We ran HSE06 hybrid DFT on AlH$_{2}$O$_{4}$V (C2/m) and found that its calculated E$_{g}$^dir is 3.22 eV.
We ran HSE06 hybrid DFT on InN$_{4}$P$_{2}$ (P$\bar{6}$2m) and found that its calculated E$_{g}$^dir is 4.20 eV, its mass density is 3.99 g cm⁻³ and its energy above the convex hull of competing phases is -30 meV/atom.
We ran HSE06 hybrid DFT on Al$_{10}$C$_{10}$Ca$_{4}$Mg (P3m1) and found that its calculated E$_{g}$^dir is 2.23 eV.
We ran HSE06 hybrid DFT on siliceous ferrierite (silica) (Immm) and found that its calculated E$_{g}$^dir is 7.48 eV. When SiO2 (P42/mnm) is measured, the optical gap is 8.75 eV (single crystal, 290 K, optical absorption threshold).
We ran HSE06 hybrid DFT on Ho$_{2}$O$_{2}$(SO$_{4}$) (holmium oxysulfate) (C2/c) (remark: 4f levels left out) and found that its calculated E$_{g}$^dir is 7.21 eV.
We ran r2SCAN+rVV10 on Al$_{2}$O$_{8}$P$_{2}$S$_{6}$W$_{3}$ (P321) and found that its calculated E$_{g}$^dir is 2.18 eV.
We ran HSE06 hybrid DFT on GaN (gallium nitride) (I432) and found that its calculated E$_{g}$^dir is 2.56 eV. Measurements on GaN (wurtzite, P63mc) find a band gap of 3.44 eV (300 K).
We ran HSE06 hybrid DFT on Ge2Si3As (R-3m) and found that its calculated E$_{g}$^dir is 1.05 eV.